Calculated properties

Compound	Space group	System	Method	Remark	Result	observed
trirutile Ta2VO6	-	P substitutional on O (site 2 of 2), 1 in 24	DFT-r2SCAN	not the ground state	lattice parameter a 4.785 Å; lattice parameter c 9.234 Å; doped-site bond distance d_avg, averaged over the 3 nearest neighbours 2.361 Å; change in average atomic volume 1.940 %	-
LaSO	Cmce, #64	-	DFT-r2SCAN	-	lattice parameter a 13.25 Å; unit-cell parameter b 5.944 Å; lattice parameter c 5.939 Å; theoretical density 5.309 g/cm^3; ⟨dNN⟩ 2.289 Å; shortest interatomic distance d_min 2.093 Å	a = 13.215, b = 5.943, c = 5.938 Å (diffraction, on the paper's own axes)
Rh2In2Sn	P4/mbm, #127	Ge substitutional on Sn, 1 in 6	DFT-r2SCAN	-	lattice parameter a 6.933 Å; lattice parameter c 3.858 Å; doped-site bond distance d_avg, averaged over the 4 nearest neighbours 2.484 Å; change in average atomic volume -0.673 %	-
RuAsSe	P21/c, #14	Cl substitutional on Se, 1 in 12	DFT-r2SCAN	-	lattice parameter a 6.121 Å; unit-cell parameter b 6.080 Å; lattice parameter c 6.172 Å; doped-site bond distance d_avg, averaged over the 4 nearest neighbours 2.538 Å; change in average atomic volume 0.284 %	-
Cs2PbTe2	C2/c, #15	I substitutional on Te, 1 in 12	DFT-r2SCAN	-	lattice parameter a 11.50 Å; unit-cell parameter b 15.60 Å; lattice parameter c 7.722 Å; doped-site bond distance d_avg, averaged over the 2 nearest neighbours 3.753 Å; change in average atomic volume 0.797 %	-
Fe11Si	C2/m, #12	-	DFT-r2SCAN	-	lattice parameter a 4.029 Å; unit-cell parameter b 12.11 Å; lattice parameter c 5.695 Å	-
SO3	P21/c, #14	Sb substitutional on S, 25% Sb	r2SCAN+D3(BJ)	doubtful	lattice parameter a 5.901 Å; lattice parameter c 9.100 Å	-
NbPd3Zn2	P4/mmm	Ta substituting for Nb, 1 in 4	DFT-r2SCAN	-	lattice parameter a 2.865 Å; lattice parameter c 10.70 Å; doped-site bond distance d_avg, averaged over the 12 nearest neighbours 2.840 Å; change in average atomic volume -0.034 %	-
La2PbI2	P-3m1, #164	-	r2SCAN+D3(BJ)	-	lattice parameter a 4.655 Å; lattice parameter c 10.88 Å; theoretical density 6.009 g/cm^3; ⟨dNN⟩ 3.271 Å; average layer-to-layer distance 10.88 Å	-
Zn6S5Te	R3, #146	P substitutional on S (site 3 of 3), 1 in 20	DFT-r2SCAN	-	lattice parameter a 6.727 Å; lattice parameter c 19.23 Å; doped-site bond distance d_avg, averaged over the 4 nearest neighbours 2.302 Å; change in average atomic volume 0.024 %	-
PtNi3	P63/mmc, #194	Co substitutional on Ni, 1 in 18	DFT-PBEsol	-	lattice parameter a 5.102 Å; lattice parameter c 4.145 Å; doped-site bond distance d_avg, averaged over the 12 nearest neighbours 2.538 Å; change in average atomic volume 0.050 %	-
CdHgZn2Te4	Amm2	-	DFT-r2SCAN	-	lattice parameter a 4.467 Å; unit-cell parameter b 8.925 Å; lattice parameter c 12.77 Å	-
Sr2SiCN4	C2/m, #12	B substitutional on Si, 1 in 4	DFT-r2SCAN	-	lattice parameter a 11.08 Å; unit-cell parameter b 3.978 Å; lattice parameter c 6.821 Å; doped-site bond distance d_avg, averaged over the 2 nearest neighbours 1.334 Å; change in average atomic volume -0.139 %	-
Tl2HfSe3	P21/m, #11	-	r2SCAN+rVV10	-	lattice parameter a 8.145 Å; unit-cell parameter b 3.884 Å; lattice parameter c 10.62 Å; theoretical density 8.217 g/cm^3; ⟨dNN⟩ 2.783 Å; β (conventional cell) 97.37 degrees	-
GdCuO2	P63/mmc, #194	In substitutional on Gd, 1 in 8	DFT-PBEsol	-	lattice parameter a 3.562 Å; lattice parameter c 11.26 Å; doped-site bond distance d_avg, averaged over the 6 nearest neighbours 2.222 Å; change in average atomic volume -1.394 %	-
V3Mo2	R-3m, #166	-	DFT-r2SCAN	-	lattice parameter a 4.245 Å; lattice parameter c 13.57 Å	-